Calculated properties

Within PBEsol, a neutral rubidium vacancy (site 1 of 2) in YRb2CsI6 (space group R3) (30-atom supercell, referenced to the pure elements) is found to have a defect formation enthalpy ΔHf of 3.8 eV. A two-dimensional crystal of GeI2 (space group P-3m1) (2-layer slab) was studied in HSE06, where its E_vac − E_CBM equals 3.5 eV. Pd4Sr2P3(1 0 0) (space group I-4m2) (4.2 Å thin film) was studied in HSE06, where its near-Fermi-level density of states (DOS, window half-width ≈ 0.2 eV) equals 0.324 states/eV per atom. A (010) film of Nb5Ni (about 13 Å thick ({110} on the underlying cubic axes)) was studied in HSE06, where its near-Fermi-level density of states (DOS, window half-width ≈ 0.2 eV) equals 0.915 states/eV per atom. The (110) surface of Au8Ag (space group I4/mmm) (6.1 Å film) was studied in MS0 (remark: doubtful), where its near-Fermi-level density of states (DOS, window half-width ≈ 0.2 eV) equals 0.327 states/eV per atom. Bi substituting for Sn in a sheet of ZrSnS4 (1 in 6) was studied in PET-OMat-S (machine-learned potential), where its substitutional energy equals 0.7 eV. Ga3InP3Sb(11-20) (space group P3m1) (6.0 Å thin film) was studied in HSE06, where its E_vac − E_CBM equals 4.3 eV. FeZr2Hf4As2 (space group Amm2) was studied in r2SCAN, where its avg. distance from Hf to its 2 NNs equals 2.779 Å. Within r2SCAN, Pd4P(1 1 0) (space group I41/a) (5.4 Å thin film) is found to have a work function Φ of 4.6 eV. Sc2Zn3Al (space group P63/mmc) was studied in MACE-MPA-0 (machine-learned potential), where its ΔEf equals -0.4 eV atom⁻¹. GaRu6Ge (space group P-6m2) was studied in HSE06 (remark: doubtful: the average over energy may be far from the value at the Fermi level itself, and can even change the other way), where its near-Fermi-level density of states (DOS, window half-width ≈ 0.4 eV) equals 0.952 states/eV per atom. Within PBEsol, a neutral Hf vacancy in HfPt2NiSi4 (space group Pm) (32-atom cell) is found to have an average outward displacement of the defect's nearest neighbors of -0.116 Å and a largest atomic shift in the host crystal of 0.768 Å. A neutral fluorine vacancy in CuF3 (space group P6322) (24-atom cell, Cu-rich growth conditions) was studied in r2SCAN, where its defect formation enthalpy ΔHf equals -3.0 eV. A neutral carbon vacancy (next to 5 Ta and 1 Zr) in Ta3ZrC4 (space group I4/mmm) (40-atom supercell, referenced to the pure elements) was studied in r2SCAN, where its defect formation enthalpy ΔHf equals 0.7 eV. AlZnCoRh(1 1 0) (space group F-43m) (4.1 Å thin film) was studied in PBEsol, where its total magnetic moment per atom equals 0.3 μ_B/atom. Within HSE06+D3(BJ), selenium-site bromine (next to 2 Ta and 1 Zr) in TaZr2Se6 (space group P-1) (1-in-24 replacement) is found to have a near-Fermi-level density of states (DOS, window half-width ≈ 0.4 eV) of 0.242 states/eV per atom. Neutral tungsten on the tellurium site in a sheet of WSTe (48 atoms per supercell) was studied in EV93 (remark: doubtful), where its E_vac − E_CBM equals 4.5 eV. Within HSE06, a neutral F vacancy (next to 2 Cd) in CsK2CdF5 (space group Immm) (36-atom cell, from the pure elements) (remark: doubtful: it includes the strain energy of another functional's geometry) is found to have a defect formation enthalpy ΔHf of 5.3 eV. In substituting for Zn in La2Rh3Zn (space group R-3m) (1 in 4) was studied in r2SCAN+SOC, where its near-Fermi-level density of states (DOS, window half-width ≈ 0.4 eV) equals 0.456 states/eV per atom. Within HSE06, Al3GaAs2Sb2 (space group P3m1) is found to have a lattice parameter along the a axis of 4.180 Å, a length of lattice vector c of 13.78 Å, a crystallographic density Dx of 4.332 g/cm³, a mean distance to the closest neighbouring atom of 2.522 Å and a min. internuclear distance of 2.474 Å. AlMo2C(11-20) (space group R3m) (6.0 Å thin film) was studied in HISS (remark: doubtful: it includes the strain energy of another functional's geometry), where its γ_surf equals 2.8 J m-2. When CoFe2Ge (F-43m) is measured, a = 5.78 Å (polycrystal, 295 K, X-ray diffraction). Within r2SCAN, inverse Heusler CoFe2Ge is found to have a lattice parameter along the a axis of 5.688 Å, a crystallographic density Dx of 8.782 g/cm³, a mean distance to the closest neighbouring atom of 2.463 Å and a min. internuclear distance of 2.463 Å. NiPtFe2(11-20) (space group R-3m) (3.9 Å thin film) was studied in HSE12s, where its total magnetic moment per atom equals 2.0 μ_B/atom. Within rVV10, the neutral tin self-interstitial in HfSn2SiO6 (space group R3) (40 atoms per supercell) (remark: doubtful) is found to have a net spin magnetisation per cell of 0.000 μB and a max. atomic spin moment ms of 0.000 μB. Within HSE06, AlInSr3Si2(0 1 0) (space group Imm2) (11.9 Å thin film) is found to have a work function Φ of 3.3 eV. CuIrRu (space group P4/nmm) was studied in HISS, where its near-Fermi-level density of states (DOS, window half-width ≈ 0.2 eV) equals 0.509 states/eV per atom. Within BEEF-vdW, the (11-20) surface of Sc2InSe (space group P63/mmc) (3.6 Å film) (remark: doubtful: it includes the strain energy of another functional's geometry) is found to have a γ_surf of 0.9 J m-2. A neutral ruthenium vacancy in RuAsO4 (space group I41md) (24-atom supercell, referenced to the pure elements) was studied in PBEsol, where its defect formation enthalpy ΔHf equals 3.1 eV. Nb5Ti(1 0 0) (space group Cmmm) (9.2 Å thin film) was studied in HSE06, where its near-Fermi-level density of states (DOS, window half-width ≈ 0.2 eV) equals 1.038 states/eV per atom. Within OFR2, nitrogen-site carbon in TiHfN2 (space group R-3m) (1-in-14 replacement) is found to have a substitutional energy of 1.5 eV. Within r2SCAN, palladium-site cadmium (next to 6 Au and 6 Pd) in Au6Pd5 (space group C2/m) (1-in-15 replacement) is found to have a near-Fermi-level density of states (DOS, window half-width ≈ 0.4 eV) of 0.581 states/eV per atom. Palladium-site aluminum in NiPdGe (space group P4/nmm) (1-in-8 replacement) was studied in r2SCAN+rVV10, where its substitutional energy equals 1.7 eV.